r²SCAN predicts that FeCu2Ga4 (I4/mmm, tetragonal) (ε_biax = -2% in the (100) plane) has an average DOS within approximately ±0.2 eV of the Fermi level of 0.462 states/eV per atom, a strain energy of 9.460 meV atom⁻¹ and a mean in-plane normal stress in the tension-positive convention of -5.643 GPa.
rSCAN gives Na4Cd2S2TeSe (Cm, monoclinic) (remark: doubtful: it includes the strain energy of another functional's geometry) an E_f of -1.04 eV per atom.
SevenNet-0 (machine-learned potential) predicts that Sc2Se3 (Pnma, orthorhombic) (ε_biax = +1.5% in the (001) plane) has a strain energy of 2.449 meV atom⁻¹ and a mean in-plane normal stress in the tension-positive convention of 1.206 GPa.
HSE gives ScAuGe (F-43m, cubic) (uniaxial [111] strain of +1.6%) a calculated bandgap of 0.43 eV.
mBEEF gives GeCu2O4 (C2/c, monoclinic) a magnetic moment of 0.00 μB/atom.
GGA-PBEsol predicts that Ca2O5I (C2) has an E_f of -1.82 eV per atom.
GGA-PBEsol gives NbAs (P-6m2, hexagonal) a volume of 17.1 Å^3/atom. When NbAs (I41md) is measured, the volume is 17.39 Å³/atom (diffraction).
MACE-MPA-0 (machine-learned potential) predicts that Ta4Nb5 (P-3m1, trigonal) (remark: without LO-TO splitting) has a highest-frequency Γ mode without LO–TO splitting of 191 1/cm.